Simulation summary

HSE gives the (100) facet of Hf4Se (I-42d) (film 16.5 angstroms in thickness) (remark: doubtful: it includes the strain energy of another functional's geometry) a surface energy of 1.68 J/m².

r²SCAN predicts that the (11-20) facet of Cu2Ni2Ru (R-3m) (film 6.4 angstroms in thickness) has a density of states within about 0.2 eV of the Fermi level of 0.846 states/eV per atom, a spin polarisation near the Fermi level of -24.99 % and a largest spin moment on one atom of 0.708 μB.

GGA-PBEsol gives the (110) facet of Ga4CuCo5 (P4/mmm) (film 4.0 angstroms in thickness) a surface energy of 1.79 J/m².

r²SCANh predicts that Mg2ZnNiO4 (Cmmm) (remark: not the ground state) has a volume of 9.3 Å³ per atom.

HSE predicts that the (10-11) facet of BiCaBaBr (R-3m) (film 13.5 angstroms in thickness) has a computed smallest direct gap of 2.171 eV.

r²SCAN+rVV10 gives MnGe (P6/mmm) a net magnetic moment of 1.10 μB per atom. Experiment gives MnGe (B20, P213) a saturation moment per atom of 0.95 μB (in a saturating field, 5 K, approximate; field-induced technical saturation above about 13 T, helimagnet, magnetization curves).

HSE gives a lead dopant on a magnesium site (Pb_Mg) (site 1 of 5) in YMg15 (P-6m2) (1 in every 45 substituted) a substitution energy of -0.18 eV.

PBEsol+DMFT gives Au8Nb (I4/mmm) a largest lasting moment of a d shell in the paramagnet of 0.478 μB, a largest instantaneous moment of a d shell of 1.870 μB and a mass enhancement of the quasiparticles of 1.182.

HSE predicts that the (110) facet of NiIrSi (F-43m) (film 7.7 angstroms in thickness) has a density of states within about 0.2 eV of the Fermi level of 0.354 states/eV per atom.

HSE06+D3 gives an atomically thin sheet of HgTeCl (P-1) (1-layer) an electron affinity of 3.85 eV.

r²SCAN+D3(BJ) predicts that an atomically thin sheet of V3WSe8 (Cm) (2L) has a density of states within about 0.2 eV of the Fermi level of 0.155 states/eV per atom and a largest spin moment on one atom of 1.167 μB.

GGA-PBEsol gives PbZn3Se4 (Pm-3m) a formation energy of -0.32 eV per atom.

HISS predicts that a phosphorus dopant on a selenium site (P_Se) in a sheet of MoSSe (1 in every 12 substituted) has an electron affinity of 5.23 eV.

PBEsol+SOC predicts that the (100) surface of UPS (P4/nmm) (9.3 Å film) (remark: doubtful) has a density of states within about 0.2 eV of the Fermi level of 1.626 states/eV per atom, a largest spin moment on one atom of 1.771 μB and a largest orbital moment on one atom, in size of 1.950 μB.

HSE predicts that ordered Sc0.25In0.25Al0.5N (C2/m) has a computed widest gap near the Fermi level of 3.242 eV and a computed gap between filled and empty levels of 3.242 eV.

r²SCAN predicts that a neutral Cl vacancy in RbScF2Cl2 (P4/mmm) (24-atom cell, from the pure elements) has a formation energy of 4.66 eV.

HSE12s predicts that the (10-10) facet of Al2CuRu3 (P-3m1) (film 14.5 angstroms in thickness) has a density of states within about 0.2 eV of the Fermi level of 0.647 states/eV per atom.

BEEF-vdW gives a (100)-cut slab of NiCuO2 (approximately 7 Å thick, indexed in the unit cell of the ordered structure) a work function of 5.15 eV.

r²SCAN predicts that GaZnMn4C2 (P-6m2) (remark: doubtful) has a lowest optical phonon at the zone centre (negative if imaginary) of 86.50 cm⁻¹.

LDA gives the (11-20) facet of ordered Cd0.5Hg0.5S0.5Se0.5 (P3m1) (film 4.2 angstroms in thickness) an ionization potential of 5.82 eV.

r²SCAN predicts that a bismuth dopant on a polonium site (Bi_Po) in YPo (Fm-3m) (dopant: Bi, 25%) has a lattice constant a of 6.332 Å, a mean distance from the doped site to its 6 nearest neighbours of 3.166 Å and a change in volume per atom of -0.205 %.

OFR2 predicts that a tungsten dopant on a molybdenum site (W_Mo) (14-fold site) in RhMo3Nb4 (Pmmm) (1 in every 12 substituted) has a density of states within about 0.4 eV of the Fermi level of 0.680 states/eV per atom.

r²SCAN+D3(BJ)-ATM predicts that the (100) surface of Zr2PdH2 (I4/mmm) (4.7 Å film) has a density of states within about 0.2 eV of the Fermi level of 0.669 states/eV per atom.

r²SCAN predicts that the (010) surface of Pd2Sn (Pnma) (8.7 Å film) has a surface energy of 1.20 J/m².

HSE gives the (100) surface of Cs2NbSeCl5 (I4mm) (10.9 Å film) an ionization potential of 6.93 eV.

AM05 gives S substituting for Te in MgCd3Te4 (P-43m) (1 in 16) a computed widest gap near the Fermi level of 1.130 eV and a computed gap between filled and empty levels of 1.130 eV.

MACE-MPA-0 (machine-learned potential) gives SnPd2Sc2 (R-3m) an elastic constant C44 of 27.94 GPa, a Poisson's ratio (Hill average) of 0.389, a longitudinal speed of sound in a polycrystal of 3.978 km/s, a transverse speed of sound in a polycrystal of 1.694 km/s and an elastic Debye temperature of 215.1 K.

GGA-PBEsol predicts that Cu2GdSi2 (I4/mmm) has a density of states within about 0.2 eV of the Fermi level of 0.260 states/eV per atom, a spin polarisation near the Fermi level of -5.54 % and a largest spin moment on one atom of 6.794 μB. In experiments on Cu2GdSi2 (I4/mmm), the ordered moment is 7.2 μB (for Gd, give or take 0.4, at 2 K).

r²SCAN gives Co8Rh5Ir (C2) a net magnetic moment of 1.45 μB per atom.

GGA-PBEsol gives the (110) facet of NiPtSb4 (P2/m) (film 6.3 angstroms in thickness) a surface energy of 0.72 J/m².

r²SCAN gives Ga2ScLa (Fm-3m) a density of states within about 0.2 eV of the Fermi level of 0.467 states/eV per atom and a mean Fermi velocity of 5.110 10⁵ m/s.

PBEsol+SOC gives a manganese dopant on a titanium site (Mn_Ti) in tetragonal TiSrO3 (1 in every 8 substituted) a net spin moment of the cell of 3 μB, a largest spin moment on one atom of 2.592 μB and a largest orbital moment on one atom, in size of 0.023 μB.